According to DFT (PBEsol), B1 niobium carbide has a density ρ of 7.909 g/cm³, a nearest-neighbor distance averaged over all atoms of 2.225 angstrom, a unit-cell edge length a of 4.450 angstrom and an average bond length from Nb to its 6 closest atoms of 2.225 angstrom. In the lab, NbC (Fm-3m) shows a density of 7.6 g/cm³ (rock-salt) and a = 4.48 Å (NaCl type).
According to DFT (PBEsol), A15 SnV<sub>3</sub> (Pm-3n, #223) has a density ρ of 7.665 g/cm³, a nearest-neighbor distance averaged over all atoms of 2.522 angstrom, a unit-cell edge length a of 4.900 angstrom and an avg. NN distance at the Sn site (12 neighbors) of 2.739 angstrom. In experiments on it, a = 4.94 Å (cubic).
At the DFT (PBEsol) level, IrCuAl2 (P4/mmm) shows a density ρ of 9.783 g/cm³, a nearest-neighbor distance averaged over all atoms of 2.567 angstrom, a unit-cell edge length a of 2.965 angstrom, a c of 5.979 angstrom and an avg. NN distance at the Ir site (8 neighbors) of 2.591 angstrom.
According to DFT (PBEsol), A15 CoV<sub>3</sub> has a density ρ of 7.272 g/cm³, a nearest-neighbor distance averaged over all atoms of 2.363 angstrom, a unit-cell edge length a of 4.590 angstrom and an avg. NN distance at the Co site (12 neighbors) of 2.566 angstrom. In experiments on CoV3 (Pm-3n), a = 4.675 Å (cubic).
According to DFT (PBEsol), TiAgGa2 (I-4m2) has a density ρ of 7.707 g/cm³, a nearest-neighbor distance averaged over all atoms of 2.720 angstrom, a unit-cell edge length a of 3.846 angstrom, a c of 8.599 angstrom and an avg. NN distance at the Ga site (12 neighbors) of 2.829 angstrom.
At the DFT (PBEsol) level, tetragonal AlCoPtTi (P4mm, #99) shows a density ρ of 10.06 g/cm³, a nearest-neighbor distance averaged over all atoms of 2.572 angstrom, a unit-cell edge length a of 3.101 angstrom, a c of 5.643 angstrom and an avg. NN distance at the Pt site (14 neighbors) of 2.806 angstrom.
At the DFT (PBEsol) level, antifluorite sodium selenide shows a density ρ of 2.665 g/cm³, a nearest-neighbor distance averaged over all atoms of 2.935 angstrom, a unit-cell edge length a of 6.778 angstrom and an avg. NN distance at the Na site (4 neighbors) of 2.935 angstrom. When Na2Se (Fm-3m) is measured, the density is 2.58 g/cm³ (CaF2 type) and a = 6.81 Å (fluorite, X-ray diffraction).
According to DFT (PBEsol), ZrGeC2 (P3m1) has a density ρ of 5.528 g/cm³, a nearest-neighbor distance averaged over all atoms of 2.034 angstrom, a unit-cell edge length a of 3.446 angstrom, a c of 5.489 angstrom and an avg. NN distance at the Ge site (4 neighbors) of 2.046 angstrom.
At the DFT (PBEsol) level, zircon-type yttrium arsenate shows a density ρ of 4.786 g/cm³, a nearest-neighbor distance averaged over all atoms of 1.813 angstrom, a unit-cell edge length a of 7.082 angstrom, a c of 6.304 angstrom and an avg. NN distance at the As site (4 neighbors) of 1.717 angstrom. Experimentally, it has a density of 4.85 g/cm³ (chernovite (zircon type)) and a = 7.039, c = 6.272 Å (chernovite, single crystal).
At the DFT (PBEsol) level, fluorite-type SnO2 (Fm-3m) shows a density ρ of 7.593 g/cm³, a nearest-neighbor distance averaged over all atoms of 2.204 angstrom, a unit-cell edge length a of 5.090 angstrom and a shortest Sn nearest-neighbor distance of 2.204 angstrom. Experimentally, SnO2 (cassiterite, P42/mnm) has a density of 6.95 g/cm³ (single crystal).
At the DFT (PBEsol) level, AuIn2 (Fm-3m) (-1% uniaxial strain along [110]) shows a density ρ of 10.19 g/cm³, a nearest-neighbor distance averaged over all atoms of 2.821 angstrom, a d<sub>min</sub>(In–first shell) of 2.821 angstrom, a maximum first-shell In–neighbour separation r<sub>max</sub> of 2.832 angstrom and an average transverse strain of 0.362 %. In experiments on unstrained AuIn2 (Fm-3m), the density is 10.3 g/cm³.
At the rev-vdW-DF2 level, orthorhombic boron phosphide (BP) (Fmm2, #42) shows a density ρ of 2.102 g/cm³, a nearest-neighbor distance averaged over all atoms of 1.854 angstrom, a unit-cell edge length a of 3.216 angstrom, a b of 7.389 angstrom, a c of 5.556 angstrom and an avg. NN distance at the P site (3 neighbors) of 1.854 angstrom. In experiments on BP (sphalerite, F-43m), the density is 2.97 g/cm³ (theoretical (X-ray) density).
According to DFT (PBEsol), A15 AuV<sub>3</sub> has a density ρ of 10.45 g/cm³, a nearest-neighbor distance averaged over all atoms of 2.475 angstrom, a unit-cell edge length a of 4.808 angstrom and an avg. NN distance at the Au site (12 neighbors) of 2.688 angstrom. As measured, it has a = 4.88 Å (A15).
According to DFT (PBEsol), cubic Al<sub>2</sub>PdLi (Fm-3m, #225) has a density ρ of 5.024 g/cm³, a nearest-neighbor distance averaged over all atoms of 2.619 angstrom, a unit-cell edge length a of 6.048 angstrom and an avg. NN distance at the Pd site (8 neighbors) of 2.619 angstrom. In experiments on it, a = 6.046 Å (diffraction).
According to DFT (PBEsol), trigonal lanthanum sulfide (La<sub>2</sub>S<sub>3</sub>) (P-3m1, #164) has a density ρ of 4.854 g/cm³, a nearest-neighbor distance averaged over all atoms of 2.849 angstrom, a unit-cell edge length a of 4.622 angstrom, a c of 6.916 angstrom and an average S-site bond length (first coordination sphere) of 2.942 angstrom. In the lab, La2S3 (phase not stated) shows a density of 4.91 g/cm³ (given as specific gravity).
According to DFT (PBEsol), tetragonal WTiN (I4<sub>1</sub>md, #109) has a density ρ of 11.60 g/cm³, a nearest-neighbor distance averaged over all atoms of 2.067 angstrom, a unit-cell edge length a of 4.209 angstrom, a c of 7.944 angstrom and an avg. NN distance at the W site (3 neighbors) of 2.096 angstrom.